DFT results

At the PET-OMat-S (machine-learned potential) level, rhombohedral ZrTaC₂ (#166) shows a cell volume per atom of 12.0 A^3/atom.
According to GGA-PBE, tetrataenite (NiFe) has a cell volume per atom of 11.4 A^3/atom. In the lab, it shows a volume of 11.49 Å³/atom (diffraction).
According to r²SCAN, orthorhombic TlPbI₃ (#63) has a cell volume per atom of 42.2 A^3/atom. As measured, it has a volume of 40.81 Å³/atom (diffraction).
According to GGA-PBEsol, fcc In has a cell volume per atom of 25.6 A^3/atom. As measured, In (I4/mmm) has a volume of 26.02 Å³/atom (diffraction).
According to PBE+D3(BJ), orthorhombic Al₃B₃N₄P₂ (#38) has a cell volume per atom of 13.0 A^3/atom.
At the rev-vdW-DF2 level, BePbSTe (R3m) (+1.2% uniaxial strain along [11-20]) shows a cell volume per atom of 23.1 A^3/atom.
At the GGA-PBEsol level, Ti3MoAl8 (Imm2) shows a cell volume per atom of 15.4 A^3/atom.
According to GGA-PBEsol, orthorhombic Co₂Ni₃Si₁₀ (#71) (+2.4% [010] uniaxial strain) has a cell volume per atom of 12.8 A^3/atom.